DFT results

* orthorhombic SiZr2N in Immm: MACE-MPA-0 (machine-learned potential) average volume per atom 16 A^3/atom
* orthorhombic lead metavanadate in Pmma: MACE-MPA-0 (machine-learned potential) lowest zone-centre optic mode frequency (negative when imaginary) -370.8 1/cm
* orthorhombic scandium digermanide in Cmcm: GAM (remark: doubtful: it relaxed to a cell whose proportions differ from the given one's by over 8%) average volume per atom 18 A^3/atom
* trigonal W2CrSe4Te2 in P3m1, +0.75% biaxial strain in the (0001) plane: HSE06 calculated minimum direct band gap 1.138 eV
* tetragonal MgHf3N4 in I4/mmm: PET-MAD-S 1.6 (machine-learned potential) average volume per atom 11 A^3/atom
* cubic TaSTe in F-43m: r2SCAN formation enthalpy -0.8 eV/atom
* orthorhombic SrPb3Ti4O12 in Amm2: r2SCAN formation enthalpy -2.8 eV/atom
* tetragonal cadmium germanium arsenide in P-4m2: PET-OMat-S (machine-learned potential) G_Hill 20.43 GPa, isotropic Young's modulus in the Voigt–Reuss–Hill (VRH) scheme 53.89 GPa, elastic stiffness constant C11 68.85 GPa, elastic stiffness constant C12 39.00 GPa, elastic stiffness constant C13 39.36 GPa, elastic stiffness constant C33 72.65 GPa [observed: CdGeAs2 (I-42d): shear modulus = 29.5 GPa, Young's modulus = 74 GPa]
* hexagonal MoCo7 in P-6m2: PBEsol lowest zone-centre optic mode frequency (negative when imaginary) 134.9 1/cm
* tetragonal MgZn3Se4 in P-4m2: r2SCAN average volume per atom 23 A^3/atom
* rhombohedral hexalithium uranate in R-3m, +3% biaxial strain in the (0001) plane: HSE06 (remark: doubtful) harmonic mean of the directional hole effective masses 2.552 m0
* triclinic C12H10Cl2HgN2O4 in P-1, at 0.5 GPa: HSE06+BSE E_B of the lowest-lying direct exciton 1.139 eV
* tetragonal copper(II) phosphide in P4_2/nmc: MACE-MPA-0 (machine-learned potential) B_0 86 GPa
* TaNbMo12 in R-3, +1.5% biaxial strain in the (0001) plane, other dimensions held: HSE06 calculated energy band gap 0.0 eV
* monoclinic C2H8N6NiS2 in P2_1/c: rVV10 calculated energy band gap 1.3 eV
* tetragonal ScNiNSe in P4/mmm: PBEsol+DMFT long-time d-shell moment in the paramagnet (maximum over sites) 0.160 μ_B, maximum equal-time d-shell moment 1.016 μ_B, mass enhancement m*/m 1.424
* tetragonal Pt6ZnSb in P4/mmm, +2.4% biaxial strain in the (001) plane: HSE06 density of states within about 0.2 eV of the Fermi energy 0.352 states/eV per atom
* tetragonal HfCuIr2Co2Al2 in P-4m2, +3% biaxial strain in the (001) plane, other dimensions held: PET-OMAD-S (machine-learned potential) elastic strain energy 29.66 meV per atom, mean in-plane normal stress in the tension-positive convention 11.22 GPa
* monoclinic CaVI4 in P2/m: rev-vdW-DF2 G_Hill 9.56 GPa, isotropic Young's modulus in the Voigt–Reuss–Hill (VRH) scheme 24.10 GPa, highest spin magnetic moment among all atomic sites 2.612 μ_B, VRH Poisson's ratio 0.260
* rhombohedral cadmium germanium nitride in R-3m: LDA density of states within about 0.2 eV of the Fermi energy 0.179 states/eV per atom, Fermi velocity averaged over the Fermi surface 2.599 10⁵ m/s
* orthorhombic FeCo4Cu3 in Pmmm, +3% biaxial strain in the (100) plane: LDA magnetic moment per atom 1.1 μB per atom
* hexagonal RbKNaSb in P-6m2: r2SCAN average volume per atom 40 A^3/atom
* tetragonal Ru4CoAl5 in P4/mmm: MACE-MPA-0 (machine-learned potential) (remark: without LO-TO splitting) maximum zone-center phonon frequency (no LO-TO splitting) 331 1/cm
* SeF6 in Im-3m, at 6 GPa: evGW0@r2SCAN calculated energy band gap 10.6 eV